Relaxed structures from a DFT study of interstitial Cr in SrTiO3 (Pm-3m)

They can include metastable forms and reference structures, such as a clean host or a free molecule. Learned potentials proposed many of the starting structures, and made any amorphous part.

A periodic cell (CrO36Sr12Ti12, charge +1, net moment 3 μB), relaxed in DD-RSH-CAM with forces of up to 0.13 eV/Å left:
61
Lattice="3.9067 7.8133 3.9067 3.9067 3.9067 -7.8133 -3.9067 7.8133 -3.9067" pbc="T T T"
Ti 1.947 13.685 -9.761
Ti 1.948 9.701 -9.724
Sr -0.019 11.722 -7.877
Sr 3.868 7.751 -7.81
O 1.976 9.739 -7.833
O 1.875 13.687 -7.752
Sr 3.875 15.662 -7.826
O 3.871 5.788 -5.962
Ti 1.943 5.847 -5.867
O 2.017 7.803 -5.875
O 5.82 7.87 -5.876
O 0.039 9.743 -5.91
Ti 5.796 9.697 -5.921
Ti -2.006 9.822 -5.926
Ti 1.942 9.805 -5.906
O 3.901 9.791 -5.907
O 1.96 11.711 -5.861
O 5.799 11.75 -5.906
Ti 1.919 13.669 -5.918
O 3.876 13.705 -5.913
Ti 5.777 13.678 -5.905
O 5.828 15.624 -5.877
O -0.007 5.906 -5.789
O -0.004 13.642 -5.782
O 1.902 15.628 -5.83
O 3.86 17.571 -5.843
O -1.896 9.772 -3.99
Sr -0.014 3.946 -3.932
O 2.04 5.862 -3.914
Cr -1.969 7.828 -3.89
Sr 0.589 7.813 -3.914
Sr 3.973 7.826 -3.917
O 1.999 9.778 -3.917
O 5.782 9.752 -3.9
Sr -0.011 11.664 -3.932
Sr 3.801 11.69 -3.936
Sr 7.194 11.694 -3.945
O 1.991 13.666 -3.879
O 5.759 13.671 -3.928
Sr 3.881 15.607 -3.883
O 1.978 3.897 -1.987
O 0.016 5.821 -2.005
Ti 1.921 13.625 -2.032
O -0.03 13.679 -1.978
O -0.019 1.972 -1.939
Ti 1.975 5.826 -1.919
O -1.928 7.735 -1.943
O 1.992 7.808 -1.94
Ti 5.821 9.714 -1.935
O 0.036 9.769 -1.947
Ti 1.964 9.779 -1.912
O 3.887 9.765 -1.921
O 1.961 11.732 -1.947
O 5.787 11.716 -1.944
O 1.917 15.627 -1.934
O 1.918 5.848 -0.029
Sr -0.005 7.802 -0.037
Sr 3.869 7.799 0.013
O 1.949 9.792 -0.008
O 5.83 9.758 0.004
O 1.886 13.692 0.004

A periodic cell (CrO36Sr12Ti12), relaxed in DD-RSH-CAM:
61
Lattice="3.9067 7.8133 3.9067 3.9067 3.9067 -7.8133 -3.9067 7.8133 -3.9067" pbc="T T T"
O 1.906 11.709 -9.759
O 1.964 7.8 -9.744
O 1.96 15.633 -9.744
Sr 3.847 7.775 -7.837
O -1.871 9.751 -7.828
O 1.861 9.767 -7.822
Sr -0.038 11.732 -7.833
O 1.981 13.673 -7.813
Sr 3.855 15.63 -7.833
O 3.897 9.718 -6.009
O 3.866 17.547 -5.967
Ti 1.934 5.854 -5.873
O 3.894 5.854 -5.881
O 1.957 7.804 -5.892
Ti 5.8 9.708 -5.901
Ti 1.954 9.797 -5.942
O 2 11.709 -5.866
O 5.755 11.723 -5.91
O 0.003 13.595 -5.903
Ti 1.933 13.667 -5.875
O 1.87 15.625 -5.866
Ti -1.966 9.766 -5.842
O 0.015 9.782 -5.79
O 3.874 13.739 -5.838
Sr 7.226 11.662 -3.95
Sr 0.017 3.937 -3.899
O 1.971 5.864 -3.925
Cr -1.969 7.81 -3.908
Sr 3.978 7.795 -3.915
Sr 0.558 7.857 -3.877
O -1.999 9.849 -3.927
O 2.092 9.753 -3.915
O 5.694 9.766 -3.917
Sr 0.01 11.7 -3.906
Sr 3.803 11.727 -3.92
O 1.904 13.665 -3.922
O 5.824 13.66 -3.916
Sr 3.905 15.603 -3.904
O 1.908 3.91 -1.998
Ti -1.985 5.856 -1.995
Ti -1.966 9.748 -1.991
O 0.011 9.717 -2.041
O 1.912 11.704 -1.993
O 3.894 13.674 -1.973
O 1.944 15.626 -1.965
Ti 1.963 5.814 -1.922
O 0.01 5.897 -1.928
O 2.034 7.801 -1.921
Ti 5.818 9.723 -1.896
Ti 1.975 9.809 -1.929
O 5.827 11.718 -1.938
O -0.036 13.703 -1.89
Ti 1.924 13.674 -1.942
O 3.889 9.808 -1.823
O 2.017 5.814 -0.015
Sr -0.004 7.826 -0.032
Sr 3.872 7.788 0.018
O 1.86 9.801 -0.004
O 2.003 13.587 -0.01
O 3.876 9.729 1.895
Ti 1.905 9.804 1.905

A periodic cell (CrO36Sr12Ti12, net moment 2 μB), relaxed in DD-RSH-CAM:
61
Lattice="3.9067 7.8133 3.9067 3.9067 3.9067 -7.8133 -3.9067 7.8133 -3.9067" pbc="T T T"
Ti 1.938 9.747 -9.759
O 1.925 11.788 -9.778
O 1.956 15.626 -9.762
Ti 1.94 13.715 -9.725
Sr -0.034 11.736 -7.854
Sr 3.858 7.756 -7.826
O 1.845 9.776 -7.764
O 1.977 13.675 -7.815
Sr 3.884 15.662 -7.821
O 3.893 9.708 -5.991
O 3.852 17.562 -5.982
Ti 1.931 5.853 -5.87
O 1.948 7.797 -5.882
Ti 5.785 9.738 -5.911
Ti -1.977 9.775 -5.889
Ti 1.934 9.799 -5.941
O 1.996 11.72 -5.852
O 5.751 11.697 -5.902
O 0.013 13.62 -5.903
Ti 1.934 13.667 -5.871
O 1.884 15.615 -5.888
O 3.89 5.881 -5.829
O 0.026 9.774 -5.76
O 3.866 13.716 -5.837
Sr 7.19 11.663 -3.959
O 2.035 17.56 -3.977
Sr 0.009 3.951 -3.915
O 1.949 5.864 -3.923
Cr -1.968 7.809 -3.918
Sr 3.967 7.822 -3.899
Sr 0.592 7.859 -3.874
O 2.078 9.762 -3.891
O 5.706 9.76 -3.944
Sr -0.014 11.67 -3.92
Sr 3.812 11.699 -3.933
O 1.902 13.66 -3.925
O 5.837 13.659 -3.912
Sr 3.903 15.599 -3.887
O -2.022 9.763 -3.846
O 1.917 3.963 -1.975
O 0.012 9.751 -2.007
O 1.925 11.711 -1.978
O 5.839 11.726 -1.951
Ti 1.923 13.62 -2.017
O 3.899 13.644 -2.003
O 1.956 15.548 -1.964
Ti 1.959 5.797 -1.921
O 0.028 5.912 -1.923
O 2.035 7.825 -1.933
Ti 5.84 9.721 -1.894
Ti 1.989 9.784 -1.922
O -0.036 13.679 -1.92
O 3.893 9.814 -1.843
O 1.997 13.668 -0.082
O 2.01 5.84 -0.009
Sr 0.003 7.823 -0.039
Sr 3.867 7.793 0.017
O 1.869 9.775 -0.011
O 3.851 9.704 1.903
Ti 1.91 9.817 1.902
O 1.962 11.652 1.952

A periodic cell (CrO36Sr12Ti12, net moment 2 μB), relaxed in DD-RSH-CAM with forces of up to 0.14 eV/Å left:
61
Lattice="3.9067 7.8133 3.9067 3.9067 3.9067 -7.8133 -3.9067 7.8133 -3.9067" pbc="T T T"
Ti 1.96 9.753 -9.754
Ti 1.959 13.725 -9.714
Sr 0.01 7.8 -7.788
Sr 3.88 7.77 -7.816
O 1.928 9.777 -7.756
Sr -0.009 11.735 -7.845
O 1.924 13.689 -7.809
Sr 3.903 15.676 -7.808
O 3.899 5.839 -5.892
Ti 1.953 5.861 -5.864
O 2.002 7.803 -5.871
O 5.833 7.816 -5.852
Ti -1.959 9.782 -5.881
Ti 1.96 9.805 -5.931
O 3.908 9.751 -5.923
O 5.801 11.697 -5.9
Ti 1.954 13.674 -5.864
O 3.88 13.685 -5.896
O 1.941 15.619 -5.881
O 5.844 15.562 -5.855
O 3.867 17.606 -5.914
O 0.01 5.883 -5.835
O 0.042 9.743 -5.814
O 1.968 11.729 -5.846
O 0.029 13.664 -5.832
O 1.981 17.572 -3.972
Sr 0.026 3.951 -3.912
O 2.025 5.876 -3.917
Cr -1.952 7.815 -3.911
Sr 0.614 7.843 -3.883
Sr 3.987 7.849 -3.882
O 2.034 9.781 -3.883
O 5.782 9.755 -3.938
Sr 0.003 11.671 -3.92
Sr 3.829 11.687 -3.938
Sr 7.199 11.693 -3.938
O 1.984 13.66 -3.919
O 5.79 13.661 -3.905
O -1.939 9.767 -3.835
O 1.971 3.974 -1.967
O 0.046 5.886 -1.979
O -1.923 7.89 -1.96
O 1.983 11.719 -1.969
O -0.024 13.641 -1.977
Ti 1.947 13.624 -2.014
O 1.926 15.552 -1.955
Ti 1.982 5.805 -1.919
O 2.014 7.838 -1.922
Ti 5.853 9.73 -1.89
O 0.027 9.801 -1.937
Ti 2 9.789 -1.914
O 3.907 9.784 -1.899
O 5.814 11.733 -1.949
O 1.941 13.675 -0.079
O 1.956 5.85 -0.004
Sr 0.018 7.827 -0.027
Sr 3.889 7.802 0.019
O 1.953 9.779 -0.004
Ti 1.906 5.84 1.907
Ti 1.925 9.823 1.912
O 3.863 9.743 1.971

A periodic cell (CrO36Sr12Ti12, charge +1, net moment 3 μB), relaxed in HSE06 with forces of up to 0.17 eV/Å left:
61
Lattice="3.9067 7.8133 3.9067 3.9067 3.9067 -7.8133 -3.9067 7.8133 -3.9067" pbc="T T T"
Ti 1.944 13.675 -9.769
Ti 1.944 9.716 -9.732
O 1.98 11.668 -9.731
Sr -0.031 11.715 -7.867
Sr 3.86 7.763 -7.814
O 1.972 9.741 -7.831
O 1.879 13.686 -7.779
Sr 3.88 15.658 -7.829
O 3.892 5.78 -5.973
Ti 1.946 5.846 -5.872
O 2.021 7.8 -5.878
O 5.828 7.841 -5.876
O 0.033 9.736 -5.897
Ti 5.796 9.687 -5.919
Ti -2.012 9.815 -5.912
Ti 1.937 9.802 -5.906
O 3.9 9.783 -5.905
O 1.957 11.713 -5.862
O 5.793 11.748 -5.911
Ti 1.92 13.669 -5.929
O 3.875 13.709 -5.915
Ti 5.774 13.679 -5.908
O 5.836 15.632 -5.878
O 3.864 17.583 -5.854
O -0.004 5.909 -5.784
O 0.001 13.639 -5.789
O 1.907 15.626 -5.835
O -1.896 9.793 -3.964
Sr 7.197 11.686 -3.952
O 2.052 5.859 -3.917
Cr -1.97 7.844 -3.868
Sr 0.582 7.808 -3.919
Sr 3.97 7.822 -3.92
O 5.78 9.743 -3.902
O 1.999 9.78 -3.912
Sr -0.007 11.676 -3.931
Sr 3.803 11.69 -3.935
O 1.992 13.669 -3.879
O 5.753 13.672 -3.928
Sr 3.883 15.608 -3.888
O 1.974 3.897 -1.989
O 0.015 5.834 -2.016
O 0.017 9.757 -1.954
Ti 1.923 13.629 -2.029
O -0.029 13.684 -1.972
O -0.019 1.967 -1.927
Ti 1.973 5.825 -1.923
O 1.995 7.809 -1.939
Ti 5.821 9.711 -1.935
Ti 1.964 9.779 -1.915
O 3.886 9.768 -1.921
O 1.956 11.733 -1.946
O 5.785 11.715 -1.944
O 1.918 15.627 -1.921
O 1.918 5.843 -0.03
Sr 0 7.796 -0.03
Sr 3.87 7.799 0.01
O 1.948 9.79 -0.01
O 5.833 9.754 0.008
Sr 3.894 11.754 -0.026
O 1.885 13.702 0.001

A periodic cell (CrO36Sr12Ti12, charge +2, net moment 4 μB), relaxed in HSE06 with forces of up to 0.16 eV/Å left:
61
Lattice="3.9067 7.8133 3.9067 3.9067 3.9067 -7.8133 -3.9067 7.8133 -3.9067" pbc="T T T"
O -0.018 9.833 -9.804
O 1.98 15.633 -9.726
O 1.974 5.883 -7.813
Cr 1.966 7.825 -7.817
O 1.95 9.764 -7.826
Sr 0.009 11.676 -7.816
O 2.009 13.644 -7.824
Sr 3.91 15.632 -7.789
O -0.014 5.931 -5.908
O 2.04 7.823 -5.878
O 0.005 9.685 -5.884
Ti -1.926 9.781 -5.874
O 3.933 9.824 -5.904
O 1.898 11.713 -5.874
Ti 1.945 13.661 -5.92
O 1.944 15.642 -5.913
Ti 1.977 5.809 -5.804
O 3.934 5.813 -5.841
Ti 1.986 9.83 -5.811
O 3.888 13.637 -5.834
O 5.786 15.636 -5.849
Sr 0.016 7.84 -3.956
Sr 0.021 3.905 -3.874
O -1.903 5.858 -3.902
O 1.921 5.879 -3.924
Sr 3.942 7.828 -3.941
O -1.904 9.768 -3.898
O 1.976 9.783 -3.925
O 5.818 9.816 -3.91
Sr 0.087 11.747 -3.902
Sr 3.918 11.785 -3.901
O 1.854 13.667 -3.921
Sr 3.327 15.604 -3.915
O 3.912 5.913 -2.055
O 2.057 3.917 -1.97
Ti -1.932 5.938 -2.02
Ti 2.001 5.916 -1.99
O -1.883 7.806 -1.961
O 1.936 7.826 -1.963
O 0.03 9.791 -1.962
Ti 1.978 9.779 -1.958
O 3.895 9.767 -1.959
Ti 5.855 9.795 -2
O 1.981 11.726 -1.957
O 5.804 11.747 -1.956
O 0 2.053 -1.938
O 0.025 5.806 -1.913
Ti -1.897 9.769 -1.931
O 0.006 13.643 -1.86
Ti 1.948 13.644 -1.935
O 1.863 15.637 -1.949
Sr 0.032 0.067 -0.013
Sr 0.606 3.953 -0.014
O 2.066 5.891 0.004
Sr 0.024 7.789 -0.021
Sr 3.852 7.815 -0.025
O 1.951 9.775 0.003
O 5.822 9.785 -0.017
Ti 1.97 9.732 1.889
Ti 2.004 5.903 1.992
O 2.022 7.838 1.955

A periodic cell (CrO36Sr12Ti12, charge +3, atomic moments summing to 2.7 μB), relaxed in r2SCAN with forces of up to 0.12 eV/Å left:
61
Lattice="3.9067 7.8133 3.9067 3.9067 3.9067 -7.8133 -3.9067 7.8133 -3.9067" pbc="T T T"
Sr 0.048 11.619 -11.658
Ti 1.963 9.739 -9.724
O 1.983 15.652 -9.662
O -0.015 9.726 -9.606
O 1.961 7.725 -9.312
O 1.757 13.595 -7.866
Cr 2.764 6.751 -7.798
O 2.054 9.974 -7.801
Sr 0.037 11.659 -7.758
Sr 3.885 15.612 -7.826
O 3.769 5.93 -6.31
O 1.967 7.739 -6.29
O 3.866 13.667 -6.096
O -0.009 9.704 -5.968
Ti 2.001 9.71 -5.938
Ti 1.938 13.623 -5.885
O 1.953 15.613 -5.914
O 3.936 9.747 -5.827
Ti -1.891 9.776 -5.792
O 1.944 11.703 -5.768
O 0.039 13.684 -5.818
Ti 1.838 5.696 -5.686
O -1.992 7.789 -5.681
Ti 5.964 9.797 -5.731
O 1.964 3.873 -5.59
O -0.03 5.86 -5.585
O 2.135 6.059 -3.907
Sr -0.024 7.824 -3.856
Sr 3.982 7.835 -3.929
O 1.889 9.596 -3.949
O -1.754 9.924 -3.89
Sr 3.805 11.583 -3.925
Sr 0.118 11.725 -3.911
O 5.402 13.337 -3.867
O 2.032 13.717 -3.866
Sr 3.754 15.61 -3.883
Sr -0.007 3.862 -3.787
O 5.922 9.885 -3.85
O -1.993 7.808 -2.071
O 1.938 11.682 -2.058
O 1.99 3.924 -2.046
O 0.051 5.859 -1.966
Ti 2.051 5.958 -1.974
O 3.899 9.75 -2.045
Ti -1.896 9.753 -1.964
Ti 1.998 9.768 -2.013
O 1.96 7.833 -1.855
Ti 5.857 9.698 -1.863
O 0.033 13.661 -1.889
Ti 1.968 13.656 -1.917
O -0.011 9.732 -1.827
O -0.134 2.032 -1.477
Sr -0.015 7.805 -0.054
Sr 0.635 4.335 0.013
O 2.153 5.914 0.011
Sr 3.936 7.751 0.01
O 2.104 9.883 0.015
O 5.654 9.632 0.084
O 1.881 13.426 0.112
O 1.969 7.801 1.842
Ti 1.83 9.64 1.8

A periodic cell (CrO36Sr12Ti12, charge +2, net moment 4 μB), relaxed in DD-RSH-CAM with forces of up to 0.17 eV/Å left:
61
Lattice="3.9067 7.8133 3.9067 3.9067 3.9067 -7.8133 -3.9067 7.8133 -3.9067" pbc="T T T"
O -0.017 9.812 -9.793
O 1.964 5.884 -7.813
Cr 1.966 7.825 -7.817
O 1.966 9.764 -7.826
Sr 0.01 11.669 -7.813
O 1.997 13.649 -7.824
Sr 3.912 15.633 -7.787
O 3.933 5.832 -5.85
O -0.014 5.901 -5.889
O 2.013 7.824 -5.878
O 0.005 9.714 -5.885
Ti -1.927 9.779 -5.874
O 3.932 9.806 -5.887
O 1.921 11.714 -5.875
Ti 1.943 13.66 -5.923
O 1.932 15.64 -5.905
O 5.818 15.635 -5.85
Ti 1.981 5.806 -5.8
Ti 1.988 9.833 -5.807
O 3.89 13.655 -5.85
Sr 0.019 7.842 -3.962
Sr 0.019 3.903 -3.868
O -1.92 5.86 -3.902
O 1.939 5.877 -3.924
Sr 3.943 7.827 -3.942
O -1.902 9.774 -3.897
O 1.968 9.788 -3.923
O 5.834 9.81 -3.91
Sr 0.091 11.752 -3.904
Sr 3.921 11.79 -3.9
O 1.873 13.665 -3.92
Sr 3.319 15.603 -3.92
O 2.029 3.917 -1.97
Ti -1.935 5.94 -2.024
Ti 2.001 5.916 -1.993
O 3.913 5.891 -2.038
O -1.904 7.808 -1.961
O 1.961 7.826 -1.968
O 0.029 9.77 -1.954
Ti 1.978 9.778 -1.958
O 3.898 9.788 -1.967
Ti 5.852 9.796 -2
O 1.96 11.724 -1.952
O 5.826 11.744 -1.956
O 0.001 2.024 -1.937
O 0.024 5.837 -1.933
Ti -1.894 9.766 -1.931
O -1.912 11.727 -1.921
Ti 1.949 13.64 -1.932
O 0.005 13.663 -1.878
O 1.892 15.636 -1.948
Sr 0.033 0.071 -0.016
Sr 0.613 3.952 -0.009
O 2.049 5.892 0.002
Sr 0.023 7.783 -0.024
Sr 3.851 7.808 -0.024
O 1.96 9.768 0.002
O 5.821 9.78 -0.016
Ti 1.967 9.727 1.885
Ti 2.007 5.903 1.996
O 2.002 7.837 1.956
